Calculated properties

Calculations on CuSbS [Pnma] with HISS yield a computed band gap of 0.95 eV.
Calculations on Ag4ZnIn2 [C2/m] with r2SCAN+D3(BJ)-ATM yield a computed band gap of 0.00 eV.
Calculations on an AgInTiS3(010) slab [Cmcm] (film thickness 7.6 Å) with r2SCAN+D3(BJ)-ATM yield a computed band gap of 0.00 eV.
With HSE06, we obtain for the (11-20) surface of CuAl4 [R-3m] (11.2 Å film) a computed band gap of 0.00 eV.
With PBEsol+DMFT, we obtain for Sr2CuNiGeSi [Pmm2] a computed band gap of 0.00 eV.
Calculations on La6RuTe5 [C2/m] with PBEsol yield a computed band gap of 0.00 eV.
With HSEsol, we obtain for CsPb2Cl5 [Immm] a computed band gap of 4.20 eV. In the lab, CsPb2Cl5 (I4/mcm) shows an optical gap of 4.46 eV (powder, diffuse reflectance onset).
Calculations on a Ba2CaF6(010) slab [Immm] (film thickness 5.9 Å) with HISS yield a computed band gap of 8.36 eV.